First-principles data

* Cu3AsS4 [Pc]: r²SCAN+D4 (remark: doubtful: it includes the strain energy of another functional's geometry) formation enthalpy -0.27 eV per atom; vs measured: Cu3AsS4 (enargite, Pmn21): formation enthalpy = -179 kJ/mol (298.15 K)
* Fe2CoPd [I4/mmm]: EAM (force field) second-order elastic constant C44 79.99 GPa, Hill-averaged Poisson ratio 0.365, aggregate compressional wave velocity VP 4.894 km s⁻¹, polycrystalline shear wave velocity 2.253 km s⁻¹, Debye temperature from elastic constants 325.7 K
* Al2Te2S3 [C2/m], at the lattice parameters of Ga2Te2S3: r²SCANh theoretical band gap 1.38 eV
* LaMnSiN [P4/nmm], uniaxially strained by -1.2% along [001]: HSE06 total magnetic moment per atom 0.70 μ_B/atom
* 5H-BaCrO3, at the lattice parameters of BaVO3: r2SCAN N(E) within ~0.4 eV of EF 0.454 states/eV per atom, spin polarization near the Fermi level 99.98 %, maximum local spin moment 2.054 μ_B
* CrCo3 [Pmmn], on the lattice of CrRu3: LDA (remark: doubtful) N(E) within ~0.2 eV of EF 1.234 states/eV per atom, spin polarization near the Fermi level -44.35 %, maximum local spin moment 2.036 μ_B
* Mn4NiC2As [P-6m2]: PBEsol N(E) within ~0.2 eV of EF 0.735 states/eV per atom, spin polarization near the Fermi level -9.69 %, maximum local spin moment 2.056 μ_B
* TaHf7N4 [P3m1], +1.6% biaxial strain in the (0001) plane, other dimensions held: AM05 N(E) within ~0.4 eV of EF 0.595 states/eV per atom
* anatase titania [I4_1/amd], biaxial ε∥ = -1%, (001) plane: PBEsol energy difference ΔE with respect to the unstrained lattice 2.047 meV/atom, average in-plane normal stress (+ tensile, − compressive) -2.748 GPa
* TiGeO4 [P-42_1m]: TPSS theoretical lowest direct bandgap 1.630 eV
* Sr2FeTaO6 [Fm-3m]: MS0 volume 12.7 Å3/atom; vs measured: Sr2FeTaO6 (P21/c): volume = 12.57 Å³/atom (diffraction)
* InCuGaF6 [P312]: PBEsol (remark: doubtful: a missing or small moment may come from starting with too little spin, or none) reflectance at 589 nm 7.700 %, n(589 nm) 1.710, extinction coefficient κ (λ = 589 nm) 0.257, n(193 nm) 1.360, extinction coefficient κ (λ = 193 nm) 0.394
* Zn3BN3 [P4/mmm]: PBEsol lowest zone-centre optic mode frequency (negative when imaginary) 82.45 cm⁻¹
* Pt4Co4Si3Ge [Pm]: PET-OMat-S (machine-learned potential) (remark: without LO-TO splitting) highest Γ-point phonon frequency 383 cm⁻¹
* Al6PAs2Sb3 [Cm]: rMS-RPBEl theoretical band gap 0.98 eV
* NbCo2Pb [Fm-3m]: LDA formation enthalpy 0.13 eV per atom